1. TiMoSi2C4 (P3m1), at 16 GPa: r²SCAN+SOC V/N 10.9 Å^3/atom
2. Ba4SrTe5 (R-3m), +2.4% uniaxial strain along [0001]: HSE V/N 42.8 Å^3/atom
3. inverse perovskite Ca3SnO, +1.5% (111) biaxial strain: vdW-DF2 V/N 24.1 Å^3/atom; vs observed: unstrained Ca3SnO (Pm-3m): volume = 22.59 Å³/atom (diffraction)
4. La3Tl2Ga (P-3m1): SOGGA11 (remark: doubtful: the cell isn't fully relaxed) V/N 30.0 Å^3/atom
5. ScGaN2 (P2/m, No. 10): r²SCAN V/N 10.4 Å^3/atom
6. vacancy-ordered double perovskite Rb2PtBr6 (Fm-3m, No. 225): r²SCAN V/N 32.4 Å^3/atom
7. TiTaCu (P4/nmm), at 3 GPa: vdW-DF-cx V/N 15.0 Å^3/atom
8. Y2ZrScP2 (Immm, No. 71): r²SCAN V/N 20.9 Å^3/atom
9. SrAu2 (Fd-3m, No. 227): MS-PBEl V/N 22.8 Å^3/atom; vs observed: SrAu2 (Imma): volume = 24.15 Å³/atom (diffraction)
10. ScInBiO2 (I4mm, No. 107): HSE V/N 18.3 Å^3/atom
11. NbMo (Fd-3m, No. 227): LAK V/N 17.4 Å^3/atom
12. Ge3Te4 (R-3m, No. 166): rVV10 V/N 29.3 Å^3/atom
13. A15 Mo3Ir, uniaxially strained by -2% along [111]: mBEEF V/N 14.9 Å^3/atom
14. Rb2HfCl6 (P-3m1, No. 164): PET-OMat-S (machine-learned potential) V/N 31.0 Å^3/atom
15. Hf2NbSb (P4/mmm, No. 123): GGA-PBEsol V/N 20.1 Å^3/atom
16. V5Al (Cmmm, No. 65), under 20 GPa: r²SCAN V/N 12.4 Å^3/atom
17. CaMoO4 (Cmcm, No. 63): r²SCAN V/N 14.7 Å^3/atom; vs observed: CaMoO4 (I41/a): volume = 12.98 Å³/atom (diffraction)
18. Cu5SnSb (P4/mmm): r²SCAN V/N 15.6 Å^3/atom
19. Mn2P (P4/nmm, No. 129): PET-OMat-S (machine-learned potential) (remark: not the ground state) V/N 12.1 Å^3/atom; vs observed: Mn2P (P-62m): volume = 12.26 Å³/atom (diffraction)
20. ZrWS4 (Cm, No. 8): r²SCAN+D3(BJ) V/N 19.8 Å^3/atom
21. Ba3NiO4 (R-3c, No. 167), uniaxially strained by -2.4% along [11-20]: r²SCAN V/N 18.3 Å^3/atom
22. BaZn3In (I4mm, No. 107): GGA-PBEsol V/N 23.0 Å^3/atom
23. C40 VSi2, +1% (11-20) biaxial strain: GGA-PBEsol V/N 12.6 Å^3/atom; vs observed: unstrained VSi2 (P6422): volume = 12.82 Å³/atom (diffraction)
24. YTaAl (P4/nmm): r²SCAN V/N 22.6 Å^3/atom